{"compound": "MgZn4Se4Te", "space_group": "Imm2, no. 44", "method": "WC", "calculated band gap [eV]": 1.18}
{"compound": "aluminum niobium carbide (AlNb2C2)", "space_group": "Immm, no. 71", "method": "HSEsol+SOC", "calculated band gap [eV]": 0.00}
{"compound": "Cu2ZnSiS2Te2", "space_group": "C2, no. 5", "system": "(001) biaxial strain, ε = -1.5%", "method": "vdW-DF-cx", "calculated band gap [eV]": 0.80}
{"compound": "potassium palladium hydride (K2PdH2)", "space_group": "I4/mmm, no. 139", "method": "sX-LDA", "calculated band gap [eV]": 1.46}
{"compound": "MgGaAlSe2STe", "space_group": "P1, no. 1", "method": "DFT-PBEsol", "calculated band gap [eV]": 1.99}
{"compound": "Hg7SeTe6", "space_group": "R3m", "method": "hybrid DFT (HSE06)", "calculated band gap [eV]": 0.00}
{"compound": "Ga5C3N", "space_group": "P63mc", "system": "on the lattice of Al5C3N", "method": "hybrid DFT (HSE06)", "calculated band gap [eV]": 1.50}
{"compound": "HfPdCuGa", "space_group": "F-43m", "method": "HISS", "calculated band gap [eV]": 0.00}
{"compound": "strontium aluminum telluride (SrAl2Te4)", "space_group": "I422, no. 97", "system": "-2.25% biaxial strain in (001), no Poisson relaxation", "method": "r2SCAN+D3(BJ)", "calculated band gap [eV]": 1.87}
{"compound": "Ti-Co-Pt-Ga compound TiCoPtGa", "space_group": "I-4m2, no. 119", "system": "P = 8 GPa", "method": "TM", "calculated band gap [eV]": 0.00}
{"compound": "alpha-silver aluminium oxide", "system": "P = 6 GPa", "method": "DFT (r2SCAN)", "calculated band gap [eV]": 1.96, "measured": "AgAlO2 (3-layer polytype, R-3m) at ambient pressure: band gap = 3.2 eV (powder, diffuse reflectance)"}
{"compound": "SrCuSeF", "space_group": "P4/nmm, no. 129", "method": "PBE0", "calculated band gap [eV]": 3.20, "measured": "SrCuSeF (P4/nmm): band gap = 2.8 eV (film, UV-vis-NIR optical transmission)"}
{"compound": "wurtzite gallium monophosphide", "space_group": "P63mc, no. 186", "method": "PBEsol+D3", "calculated band gap [eV]": 1.33, "measured": "GaP (P63mc): band gap = 2.19 eV (nanostructure, film, 10 K, photoluminescence excitation)"}
{"compound": "Mg-Hf-Zn compound Mg2HfZn3", "space_group": "P4/mmm, no. 123", "method": "optB86b-vdW", "calculated band gap [eV]": 0.00}
{"compound": "CuCd2AlS4", "space_group": "I-4", "method": "DFT-PBEsol", "calculated band gap [eV]": 0.95}
{"compound": "Ti-Cu compound TiCu3", "space_group": "Pm-3m, no. 221", "system": "lattice fixed to that of TiPd3", "method": "hybrid DFT (HSE06)", "calculated band gap [eV]": 0.00}